Simulation summary

Cr₅Fe (Cmmm); PET-OMat-S (machine-learned potential) (remark: without LO-TO splitting); ω_max(Γ) 307 cm-1
CaGeS2 (Fd-3m); PBEsol (remark: without LO-TO splitting); ω_max(Γ) 259 cm-1
Sr2Au6Sn (C2/m); PET-OMat-S (machine-learned potential) (remark: without LO-TO splitting); ω_max(Γ) 155 cm-1
Mn₆S₄SeTe (Cm); PET-OMat-S (machine-learned potential) (remark: not the ground state; without LO-TO splitting); ω_max(Γ) 289 cm-1
TaCu3 (P63/mmc); EAM (force field) (remark: without LO-TO splitting); ω_max(Γ) 268 cm-1
HfSc3Ru6Ni2 (R3m); PET-OMat-S (machine-learned potential) (remark: without LO-TO splitting); ω_max(Γ) 307 cm-1
B1 AgCl; PBEsol (remark: without LO-TO splitting); ω_max(Γ) 117 cm-1; vs experimental value: highest zone-centre phonon 119 cm⁻¹ (25 K, far-infrared reflection)
CuZnAs (P6₃mc); SevenNet-0 (machine-learned potential) (remark: without LO-TO splitting); ω_max(Γ) 223 cm-1
Ca₂CoPO₆ (Fm3̄m); MACE-MPA-0 (machine-learned potential) (remark: without LO-TO splitting); ω_max(Γ) 759 cm-1
Cs2Li4ReO6 (P-3m1); PBEsol (remark: without LO-TO splitting); ω_max(Γ) 742 cm-1
HgAsP (P3m1); vdW-DF3-opt1 (remark: without LO-TO splitting); ω_max(Γ) 411 cm-1
Ca₃BiO₆ (R3̄); SevenNet-l3i5 (machine-learned potential) (remark: without LO-TO splitting); ω_max(Γ) 549 cm-1
TaMnPt₆ (P4/mmm); PBEsol (remark: without LO-TO splitting); ω_max(Γ) 197 cm-1
Mg₅Ag₆Cd (Immm); PBEsol (remark: without LO-TO splitting); ω_max(Γ) 257 cm-1
ordered Ba₀.₅Ca₀.₅AgTeF (P4mm); PET-MAD-S 1.6 (machine-learned potential) (remark: without LO-TO splitting); ω_max(Γ) 259 cm-1
LaCr₂AlO₆ (R3); PBEsol (remark: not the ground state; without LO-TO splitting); ω_max(Γ) 677 cm-1
BaRu₂GeP (I4mm); HSE06 (remark: without LO-TO splitting); ω_max(Γ) 377 cm-1
HfWO₄ (C2/m); PET-OMat-S (machine-learned potential) (remark: without LO-TO splitting); ω_max(Γ) 832 cm-1
Ni₈Zn (I4/mmm); MACE-MPA-0 (machine-learned potential) (remark: without LO-TO splitting); ω_max(Γ) 245 cm-1
ordered Hg₀.₅Mg₀.₅Te (R3m); r2SCAN (remark: without LO-TO splitting); ω_max(Γ) 242 cm-1
Pd2GaPb3 (Fmm2); PBEsol (remark: without LO-TO splitting); ω_max(Γ) 171 cm-1
LiAuZn₂Ge (I4mm); r2SCAN (remark: without LO-TO splitting); ω_max(Γ) 232 cm-1
HfCu2Zn (P4/mmm), on the lattice of TiCu2Zn; HSE06 (remark: without LO-TO splitting); ω_max(Γ) 234 cm-1
ordered Zr₀.₅Ti₀.₅SiSe (P4mm); PBEsol (remark: without LO-TO splitting); ω_max(Γ) 362 cm-1